DFT results

Na2MgF4 (Pbam); DFT-r2SCAN; net moment 0.00 μB/atom
ThSiO4 (P21/c), temperature: 600; Boltzmann equation in r2SCAN; mean lattice thermal conductivity in r2SCAN at 600 K 2.2 W/(m K); lattice thermal conductivity in its worst direction at 600 K by the Boltzmann equation in r2SCAN 1.96 W/(m K); ratio of the best direction's lattice thermal conductivity to the worst's at 600 K by the Boltzmann equation in r2SCAN 1.31; mean width of the phonons, as a share of their frequency, at 600 K by the Boltzmann equation in r2SCAN 3.9 %; share of the lattice thermal conductivity that is tunnelling between modes at 600 K by the Boltzmann equation in r2SCAN 27 %
Rb2Nb2OSe5 (P21, #4); r2SCAN+rVV10; static permittivity 14.7
ZrGe (Fm-3m, #225); PBEsol, at 300 K with vibrations; volume at 300 K with vibrations by PBEsol 19.97 Å³ per atom
ScAg2Zn3 (P4/mmm, #123); r2SCAN+rVV10; volume 16.2 Å³/atom
KAlH2F2 (P4/mmm), gap: HSE06, wavelength: 589, thickness: 500; r2SCAN+rVV10; calculated Kane energy of the transition across the least direct gap 4.37 eV
ErMgGa3 (Imma); DFT-PBEsol; mean linear thermal expansion at 300 K in the full quasi-harmonic approximation by PBEsol 20.5 10⁻⁶/K; share of the positive part of the expansion at 300 K that modes with a negative Grüneisen parameter cancel, by PBEsol 0.0 %; mismatch with 21 × 10⁻⁶/K of the mean linear thermal expansion at 300 K by PBEsol 2.5 10⁻⁶/K
H3AsO3 (R-3); DFT-r2SCAN; calculated band gap 4.67 eV
zinc-blende ZnS (F-43m), temperature: 300; DFT-r2SCAN; lattice thermal conductivity in its best direction at 300 K by the Boltzmann equation in r2SCAN 35.90 W/(m K); mean lattice thermal conductivity with one isotope of each element at 300 K by the Boltzmann equation in r2SCAN 40.34 W/(m K); share of the heat-carrying phonons' scattering that is by four-phonon collisions at 300 K by the Boltzmann equation in r2SCAN 19 %; free path beyond which half of the heat is carried at 300 K by the Boltzmann equation in r2SCAN 288.9 nm
LiNbO3-type FeGaO3 (R3c, #161); r2SCAN+U; net moment 0.00 μB/atom; vs measured: FeGaO3 (orthorhombic Pc2_1n, Pna21): saturation moment per atom 0.09 μB (ceramic, 5 K, vibrating sample magnetometry)
Ba3Rh(CN)3 (P63/m, #176); DFT-r2SCAN; calculated least direct gap 1.15 eV
ClF (P21/c, #14); an independent-particle absorption spectrum (r2SCAN+rVV10, shifted to HSE06's gap); birefringence at 589 nm 0.639; refractive index at 589 nm 1.90; calculated height of the onset of absorption above the band gap 0.62 eV